First-principles data

DFT (LDA) run on Sn5C4Ge [P3m1] finished: N(E) within ~0.2 eV of EF = 0.227 states/eV per atom
DFT-r2SCAN run on tungsten selenide WSe3 [P4/nmm] (remark: doubtful) finished: N(E) within ~0.2 eV of EF = 0.296 states/eV per atom
DFT-PBEsol run on Zn3BN3 [P4/mmm] finished: N(E) within ~0.2 eV of EF = 0.069 states/eV per atom
DFT-PBE run on manganese boride MnB2 [P6/mmm] (remark: not the ground state) finished: N(E) within ~0.2 eV of EF = 0.303 states/eV per atom, average Fermi velocity = 5.072 10⁵ m/s, spin polarization near the Fermi level = -0.11 %, largest on-site spin moment = 1.761 μB; vs experiment: ordered moment 2.6 μB (for Mn, by neutron diffraction)